Simulation summary

According to HSE06, InAlSb2 (space group P3m1) (+0.5% biaxial strain in the (0001) plane) has a computed band gap of 1.00 eV.

At the r²SCAN level, InKSTe (space group Pmm2) shows a formation energy of -0.87 eV/atom.

In the lab, unstrained GaP (F-43m) shows a hole mass of 0.5 m_e (mean value). According to LDA, gallium phosphide (space group R-3m) (-2.4% biaxial strain parallel to (10-10), zero out-of-plane strain) has a hole mass (harmonic mean over directions) of 0.230 m_e, an energy relative to the unstrained cell of 16.46 meV/atom and a mean in-plane stress, positive in tension of -5.756 GPa.

At the PET-OMAD-S (machine-learned potential) level, Rb3La2P3 (space group R-3m) shows a volume of 43.9 Å³/atom.

At the r²SCAN level, zinc sulfide (space group P6_3/mmc) shows an energy relative to the P63mc (form 1) structure of 339.5 meV/atom.

According to r²SCAN, Zr2Pb2N3F3 (space group Pmmm) has a formation energy of -1.71 eV/atom.

According to r²SCAN, Sn7Ge (space group P-43m) (+0.75% biaxial strain parallel to (110)) has a computed band gap of 0.00 eV.

According to r²SCAN, a 2D slab of VZrSe2Te2 (remark: doubtful) has a magnetic moment of 0.24 μB/atom.

According to PBEsol, Sc2GaAlO6 (space group R3) (at 2.5 GPa) has a lattice constant a of 5.107 Å, a lattice constant c of 13.37 Å, a density of 4.661 g/cm³, a mean distance to the nearest neighbour of 1.930 Å, a shortest distance from Al to its first shell of neighbours of 1.873 Å and a longest distance from Al to its first shell of neighbours of 1.970 Å.

At the PBEsol level, a 2D slab of rhenium ditelluride shows a density of states within about 0.2 eV of the Fermi level of 0.759 states/eV per atom.

Experiment gives PbTiO3 (macedonite, P4mm) a formation enthalpy of -1198.7 kJ/mol (298.15 K). At the PBE level, cubic lead titanate (initial space group: Pm-3m) shows a formation energy of -2.27 eV/atom.

According to PBE, ZnCdSeTe (space group R3m) (ε_[1-100] = +1.5%, uniaxial) has a computed smallest direct gap of 0.704 eV.

Experimentally, ErSb (Fm-3m) has a volume of 28.46 Å³/atom (diffraction). According to PBEsol, rock-salt erbium antimonide has a volume of 28.8 Å³/atom.

According to r²SCAN, InLu3N4 (space group I4/mmm) (remark: without LO-TO splitting) has a highest zone-center phonon of 491 cm-1.

According to r²SCAN, PbSi4C5 (space group I-4m2) has an electron effective mass of 0.32 m_e.

According to PBE, W2SiC (space group P4/mmm) has a density of states within about 0.2 eV of the Fermi level of 0.592 states/eV per atom, a mean Fermi velocity of 5.076 10⁵ m/s, a shear modulus (Hill average) of 76.40 GPa, a Young's modulus (Hill average) of 207.6 GPa, an elastic constant C11 of 339.8 GPa and an elastic constant C12 of 276.1 GPa.